First-principles data

## 2H-Si
HSE results
computed smallest valence-to-conduction band gap at the same k-point: 1.794 eV
measured: Si (diamond, Fd-3m): smallest direct gap = 3.35 eV (0 K, at zone centre)

## orthorhombic SiS<sub>2</sub> [Ibam], In substitutional on Si, site fraction 1/16
DFT-LDA results
remark: doubtful: it includes the strain energy of another functional's geometry
energy of substitution: 2.02 eV

## orthorhombic Zr<sub>2</sub>NbCN<sub>2</sub> [Imm2]
SevenNet-l3i5 (machine-learned potential) results
ΔE<sub>f</sub>: -1.27 eV/atom

## Sc2In2AlN5 [C2/m], neutral N vacancy (next to 2 In and 4 Sc), 30-atom cell
GGA-PBEsol results
remark: doubtful
net μ<sub>spin</sub> per cell: 0.331 μB
maximum spin magnetic moment on a single atom: 0.033 μB

## monoclinic TaW<sub>2</sub>Si<sub>6</sub> [C2/m], (100) facet, 7.9-Å-thick slab
GGA-PBEsol results
work function Φ: 4.34 eV

## trigonal ordered PbS<sub>0.5</sub>Se<sub>0.5</sub> [P3m1], (11-20) facet, 4.2-Å-thick slab
GGA-PBEsol results
mean nearest-neighbor separation: 2.739 Å
z<sub>max</sub> − z<sub>min</sub> of the slab's atomic positions: 1.964 Å
minimum nearest-neighbour distance: 2.707 Å

## monoclinic TaVO<sub>5</sub> [P2<sub>1</sub>/m], 2D slab, 1 ML
PBE+D3(BJ) results
ionization potential: 8.62 eV

## SnPb3Te4 [Pm-3m]
r2SCAN+rVV10 results
remark: doubtful: the gap is so narrow that the bands may be inverted
hole effective mass m<sub>h</sub>* harmonically averaged over directions: 0.030 m0

## MoAlB [C2/c], Zn substituting for Al, 1 in 10
GGA-PBEsol results
energy of substitution: 0.39 eV

## tetragonal ZrVC<sub>2</sub> [P4/mmm], (110) facet, 8.9-Å-thick slab
GGA-PBE results
remark: doubtful: it includes the strain energy of another functional's geometry
surface energy σ: 0.91 J m⁻²

## trigonal AlGa<sub>5</sub>N<sub>6</sub> [P31m], (10-10) facet, 9.6-Å-thick slab
GGA-PBE results
surface energy σ: 1.65 J m⁻²

## hexagonal Co<sub>3</sub>Ge<sub>2</sub> [P-6m2]
GGA-PBE results
density of states within about 0.2 eV of the Fermi energy: 0.853 states/eV per atom
spin polarization ratio near the Fermi energy: -26.44 %
maximum spin magnetic moment on a single atom: 0.820 μB

## SiO<sub>2</sub>, thin (001)-oriented layer, ~9 Å thick, outermost O replaced by Se
HSE06@PBE results
computed smallest valence-to-conduction band gap at the same k-point: 3.587 eV

## Mo4Se5S3 [Cm]
HSE06@PBE results
computed largest E<sub>g</sub> near the Fermi energy: 1.358 eV
computed energy gap between occupied and unoccupied states: 1.358 eV

## InGaAl2O6 [Cm, no. 8], point defect Vac(O)^{×} (next to 2 Al, 1 Ga and 1 In), vs. pure elements, 30 atoms/cell
WC results
remark: doubtful: it includes the strain energy of another functional's geometry
defect formation energy: 4.52 eV

## Ruddlesden-Popper Sr<sub>2</sub>MnO<sub>4</sub>, neutral O vacancy (next to 1 Mn), 28-atom host supercell
GGA-PBEsol results
remark: doubtful: the moment doesn't fit the electron count, so bands are partly filled on this k-mesh
net μ<sub>spin</sub> per cell: 0.683 μB
maximum spin magnetic moment on a single atom: 3.131 μB

## triclinic ReSb<sub>4</sub> [P-1]
RPBE results
density of states within about 0.4 eV of the Fermi energy: 0.459 states/eV per atom

## tetragonal Cu<sub>2</sub>AgTaSe<sub>4</sub> [P-42m]
GGA-PBEsol results
volume per atom: 23.8 Å³/atom

## TaW3Si8 [Fmmm], Ga substituting for Si (next to 5 Si and 5 W), 1 in 16
GGA-PBE results
energy of substitution: 0.68 eV

## gamma-LiAlO<sub>2</sub>, (001) facet, 7.8-Å-thick slab
GGA-PBE results
electron affinity (EA): 2.60 eV

## WMoS2Se2 [Cm], sheet, 3 layers
PBE+D3(BJ) results
computed VBM–CBM gap: 0.34 eV
measured: WMoS2Se2 (alloy, P63/mmc): optical gap = 1.74 eV (nanostructure, UV-Vis absorbance)

## delta′-NbN [P6<sub>3</sub>/mmc]
MACE-MPA-0 (machine-learned potential) results
ΔE<sub>f</sub>: -1.11 eV/atom
measured: NbN (hexagonal): formation enthalpy = -1.23 eV/atom

## HfZrSn<sub>4</sub>S<sub>12</sub>, 2D slab
HSEsol results
ionization potential: 7.35 eV

## Au3CuSn4 [C2/m]
PET-MAD-S 1.6 (machine-learned potential) results
K<sub>0</sub>: 80 GPa